Crystal	Space group	Case	expt.	Theory	Remark	Result
Ni2SiO4	Fd-3m	-	shear modulus = 106 GPa (spinel, single crystal, 298 K)	r²SCAN	-	modulus of elasticity in shear 107 GPa; elastic modulus 277 GPa
Li8TiO6(10-10) slab	P6_3cm	-	-	r²SCAN	-	γ_surf 0.8 J m-2
Sr2BiRuO6	C2/m	-	-	r²SCAN	-	bulk modulus 137 GPa
K2NaOBr	P4/mmm	-	-	r²SCAN	-	bulk modulus 26 GPa
BaAlSiH	P3m1	-	-	r²SCAN	-	cell volume per atom 21 Å3/atom
CaIr3Ga2	P6/mmm	-	-	r²SCAN	-	modulus of elasticity in shear 82.2 GPa; elastic modulus 213 GPa
BaAl(BO3)F2(11-24) slab	P-62c	-	-	r²SCAN	-	γ_surf 0.8 J m-2
Co21In2B6	Fm-3m	(111) surface	-	r²SCAN	-	γ_surf 2.1 J m-2
K2NaH2IO6·4H2O	P-1	-	-	HSE	-	calculated VBM–CBM gap 4.7 eV
Hf2Mo2C3	R-3m	-	-	r²SCAN	-	formation energy -0.6 eV/atom
TbIrIn5	P4/mmm	-	-	r²SCAN	4f moments left out	net magnetization 0.0 μB/atom
SrZrSe3	Pnma	compare: mixture	-	PBEsol against the same mixture relaxed again	-	PBEsol energy relative to the mixture of competing phases 7 meV/atom
beta-CdP2	P43212	-	band gap = 2.02 eV (single crystal, 293 K)	HSE	-	calculated smallest valence-to-conduction band separation at the same k-point 2.30 eV
BaZr2F10	C2/c	-	-	HSE	-	calculated VBM–CBM gap 8.3 eV
TlCu(CO3)(OH)	P6_3/m	-	-	r2SCAN+rVV10	the magnetic order is undecided	maximum atomic magnetic moment μ_max 0.70 μ_B; volume magnetization μ_0M 0.11 T; energy of the lowest non-ferromagnetic order relative to the ferromagnetic state 0.0 meV per magnetic atom
Th2B2C3	Pnnm	-	-	r²SCAN	-	modulus of elasticity in shear 98 GPa; elastic modulus 244 GPa